Simulation summary

crystal  space group  case  expt.  functional  remark  result
CoPtSi4  P4/mmm  -  -  DFT-LDA  -  minimum optical phonon frequency ω_min at the Γ point (imaginary modes negative) 134.2 cm^-1
rhombohedral alite (tricalcium silicate)  -  +0.5% uniaxial strain along [0001]  unstrained Ca3SiO5 (R3m): volume = 13.10 Å³/atom (diffraction)  GGA-PBEsol  -  atomic volume 13.5 Å3/atom
Ag2ZnPbSe4  I-4  -  -  SevenNet-0 (machine-learned potential)  -  incompressibility 45 GPa
GaAlO3  Cm  -  -  PET-OMAD-S (machine-learned potential)  -  atomic volume 13.3 Å3/atom
chalcopyrite magnesium germanium arsenide  -  -  -  GGA-PBEsol  -  formation energy from the elements -0.23 eV per atom
Rb6ICl5  P-62m  -  -  HSE06 hybrid DFT  -  atomic volume 39.3 Å3/atom
Hf2WCu  P4/mmm  -  -  GGA-PBEsol  -  incompressibility 155 GPa
CaLaIn4  Imm2  -3% uniaxial strain along [100]  -  BEEF-vdW  -  DOS within ~0.2 eV of EF 0.577 states/eV per atom; E_strain 4.976 meV per atom; uniaxial normal stress (compression negative) -1.768 GPa
HfSeTe  P3m1  +1% biaxial strain in the (0001) plane  -  r2SCAN+rVV10  -  atomic volume 28.5 Å3/atom
CsNaPdH2  I4mm  -  -  HISS  -  theoretical smallest valence-to-conduction band gap at the same k-point 1.882 eV
Ba2CuO2F  R-3m  -1% biaxial strain in the (0001) plane  -  r2SCAN+D3(BJ)-ATM  -  minimum optical phonon frequency ω_min at the Γ point (imaginary modes negative) 49.23 cm^-1; average high-frequency dielectric constant 3.523; orientationally averaged refractive index in the long-wavelength limit 1.877; ne − no -0.139
HfTi3  P4/mmm  -  -  GGA-PBEsol  -  (ρλ)_ab 5.658 10⁻¹⁶ Ω m²; bulk resistivity × MFP, c direction 5.721 10⁻¹⁶ Ω m²
WOF3  Cmcm  +2.4% biaxial strain in the (100) plane, other dimensions held  -  r2SCAN+rVV10  doubtful: two programs disagree under rVV10  shortest bond length from W to its first coordination sphere 1.850 Å
ordered In0.75Al0.25Sb  Pmm2  -  -  r2SCAN+SOC  -  atomic volume 33.6 Å3/atom
LiInS2  P-4m2  -  -  DFT-LDA  -  elastic-constant Debye temperature TD 268.9 K
NiY2GeO6  R-3  -  -  PBEsol+U  -  highest spin moment of any atom 1.741 Bohr magnetons